CuF3 (Fd-3m, no. 227); r2SCAN meta-GGA; shear modulus: 41 GPa; Young's modulus: 100 GPa
ZrSn2 (Fddd); r2SCAN meta-GGA; bulk modulus: 95 GPa
Mn2Ti2F15(101) slab (P21, no. 4); r2SCAN+U+rVV10; ionization potential: 9.48 eV
Cu2SnTe3 (Imm2), (112) surface; r2SCAN+rVV10; surface energy: 0.49 J/m2
Y2NiRhAs2 (Pmc21); r2SCAN meta-GGA; formation energy: -1.16 eV/atom
zinc-blende AlN; r2SCAN meta-GGA; volume: 10.4 Å³/atom [lab value: AlN (P63mc): volume = 10.43 Å³/atom (diffraction)]
NaSc6N2 (P-3m1, no. 164); r2SCAN meta-GGA (remark: the magnetic order is undecided); magnetic moment: 0.25 μB/atom
MgZn3S4 (P-43m); r2SCAN+U, scaled to measurement; energy of Mn²⁺'s emission from r2SCAN+U: 2.20 eV
Zr3N4(0001) slab (R-3m, no. 166); DFT (PBEsol); ionization potential: 5.31 eV
RbNbB2O6 (Pc, no. 7); r2SCAN meta-GGA; density: 3.54 g/cm³; cohesive energy: 6.36 eV/atom
CaSi2S5 (Cmce, no. 64); r2SCAN meta-GGA; formation energy: -1.18 eV/atom
cubic perovskite YRh3B, neutral vacant Y site (Va(Y)); r2SCAN meta-GGA; change of the net moment by a vacancy: -3.2 μB
Zn3Be13O16 (I-43m, no. 217); r2SCAN meta-GGA; magnetic moment: 0.00 μB/atom
Tl3ScIn2Se6 (C2/m), (130) surface; r2SCAN+rVV10; surface energy: 0.47 J/m2
Co2CrGe (Fm-3m); r2SCAN meta-GGA; shear modulus: 99 GPa; Young's modulus: 258 GPa
ZrTaBC(010) slab (Cmcm, no. 63), slab: large; the study of adsorption in BEEF-vdW (on RPBE's structures); spread of the adsorption energy of CO over BEEF-vdW's ensemble: 0.31 eV
Li2HgSiO4 (I-42m, no. 121); a fit to the RPA's screening (on r2SCAN's bands); inverse range of the screening: 1.37 Å⁻¹
Sr2Y2Cu5Al (R3m, no. 160); r2SCAN meta-GGA; bulk modulus: 43 GPa
K5AgO2S (P4/mmm, no. 123); r2SCAN+rVV10; magnetic moment: 0.00 μB/atom
HoCuIn (P-62m, no. 189); r2SCAN meta-GGA; shear modulus: 49 GPa; Young's modulus: 124 GPa
Mg4Zn2As2Te3 (P63/mmc, no. 194); r2SCAN+rVV10; magnetic moment: 0.00 μB/atom
Ti5Fe2Ru8Sn2Si3 (Cm, no. 8); r2SCAN+rVV10; formation energy: -0.71 eV/atom
K2Mo2O7 (P-1); DFT (PBEsol); formation energy: -2.12 eV/atom
CsIr4Ga4 (P4/mmm, no. 123); DFT (PBEsol); bulk modulus: 52 GPa
Zn4SeS3 (P-43m, no. 215); r2SCAN+rVV10; shear modulus: 34 GPa; Young's modulus: 88 GPa
IrV2O6 (P42/mnm); r2SCAN meta-GGA; shear modulus: 99 GPa; Young's modulus: 264 GPa
ZrNiSi2 (P4/nmm), (111) surface; r2SCAN meta-GGA; surface energy: 1.73 J/m2
Ca7Cd4Sb4Te5 (P-3m1, no. 164); r2SCAN+rVV10; formation energy: -1.24 eV/atom
TlGa3(BO3)4 (R-3c); G₀W₀@r2SCAN; calculated band gap by G0W0: 5.42 eV
GeSi8C9 (I-4m2, no. 119); r2SCAN meta-GGA; electronic permittivity by r2SCAN: 6.64
TlAsTeO6 (Imma); r2SCAN meta-GGA (remark: with most of the surface rearranged); flatness of the equilibrium shape: 1.13; share of the equilibrium shape on its main form of face: 24 %; mean surface energy of the equilibrium shape: 0.78 J/m²; formation energy of a 5 nm particle: -1.038 eV per atom; sphericity of the equilibrium shape: 0.94
LuSbSe3 (C2/c, no. 15); r2SCAN+rVV10; magnetic moment: 0.00 μB/atom